Calculated properties

At the PET-OMAD-S (machine-learned potential) level, an ultrathin sheet of platinum diselenide (PtSe2) shows a mean in-plane Young's modulus of the sheet of 49.74 N/m. According to DFT-PBE, SnHgSeTe [No. 6] has an energy of formation of -0.2 eV per atom. According to PET-OMat-S (machine-learned potential), cadmium(II) sulfide (CdS) [No. 156] has a volume of 26 Å³ per atom. In the lab, CdS (F-43m) shows a volume of 24.81 Å³/atom (diffraction). According to DFT-PBE, niobium metal (Nb) [No. 229] has a volume of 18 Å³ per atom. In experiments on it, the volume is 18.07 Å³/atom (diffraction). According to DFT-PBEsol, ordered CuGa1.5Al1.5 [No. 115] has a density of states within about 0.2 eV of the Fermi level of 0.325 states/eV per atom. At the DFT-PBE level, ordered PbS0.8Se0.2 [No. 166] (+0.8% uniaxial strain along [1-100]) shows a calculated smallest direct gap of 0.479 eV. At the DFT-PBE level, GeSi2O6 [No. 5] (+1.5% uniaxial strain along [001]) (remark: doubtful) shows a hole mass (harmonic mean over directions) of 3.876 m_e. At the DFT-PBE level, LiMg6MnO8 [No. 123] (+2% biaxial strain in the (100) plane) shows a density of states within about 0.4 eV of the Fermi level of 0.038 states/eV per atom and a largest spin moment on one atom of 3.935 μB. According to DFT-PBE, niningerite (magnesium sulphide) (remark: without LO-TO splitting) has a top optical phonon of 224 cm⁻¹. In experiments on it, the highest zone-centre phonon is 240 cm⁻¹ (infrared spectroscopy). According to SevenNet-l3i5 (machine-learned potential), AuCdSn2 [P-6m2] has an energy of formation of -0.1 eV per atom. According to DFT (LDA), Pb5S3Te2 [I4/mmm] (+1.5% biaxial strain in the (110) plane) has a lattice constant a of 4.345 Å, a lattice constant c of 30.70 Å, a density of 7.949 g/cm³, a mean distance to the nearest neighbour of 2.953 Å, a shortest distance from Te to its first shell of neighbours of 3.059 Å and a longest distance from Te to its first shell of neighbours of 3.326 Å. At the DFT (LDA) level, rutile-type ZrO2 [P42/mnm] (remark: doubtful: it includes the strain energy of another functional's geometry) shows an energy relative to the fluorite structure of 55.57 meV/atom.